Calculated properties

At the HSE06 level, Ca$_2$HfTiO$_6$ (I4/m, No. 87) (+0.8% uniaxial strain along [100]) shows a calculated smallest direct gap of 4.583 eV, an energy relative to the unstrained cell of 0.468 meV/atom and a uniaxial stress, positive in tension of 1.804 GPa.
At the LDA level, C$_4$H$_3$BrN$_2$ (P2$_1$/c, No. 14) shows a hole mass (harmonic mean over directions) of 1.698 m_e.
According to SevenNet-l3i5 (machine-learned potential), YLu$_2$Ag$_3$ (P4/mmm, No. 123) (remark: without LO-TO splitting) has a highest zone-center phonon of 116 cm-1.
According to TASK, C$_{16}$H$_{10}$HgN$_4$O$_2$ (P$\bar{1}$, No. 2) has an electron effective mass of 1.24 m_e.
At the PBEsol level, Co4N (Pm-3m) (+1% uniaxial strain along [001]) shows a density of states within about 0.2 eV of the Fermi level of 1.349 states/eV per atom, a spin polarisation near the Fermi level of -78.94 %, a largest spin moment on one atom of 1.902 μB, a magnetocrystalline anisotropy (positive for an easy axis) of -0.006 meV/atom, a magnetocrystalline anisotropy per volume (positive for an easy axis) of -0.095 MJ/m³ and an orbital moment of the most magnetic element of 0.064 μB. Experiment gives Co4N (Pm-3m) an ordered moment of 1.75 μB (film, for Co, 17 K, polarised neutron reflectivity at 0.5 T).
According to PBEsol, Pd$_2$Co$_3$Pt$_2$Ni (I$\bar{4}$m2, No. 119) (-1.5% biaxial strain in the (100) plane) has a calculated band gap of 0.00 eV.
According to rev-vdW-DF2, AsCl3 (R-3) (at 6 GPa) has a volume of 21.3 Å³/atom.
According to r2SCAN, NiAgCu$_2$ (P2/m, No. 10) (+2% biaxial strain in the (100) plane) has a density of states within about 0.2 eV of the Fermi level of 0.471 states/eV per atom, a mean Fermi velocity of 5.407 10⁵ m/s, an energy relative to the unstrained cell of 7.858 meV/atom and a mean in-plane stress, positive in tension of 4.857 GPa.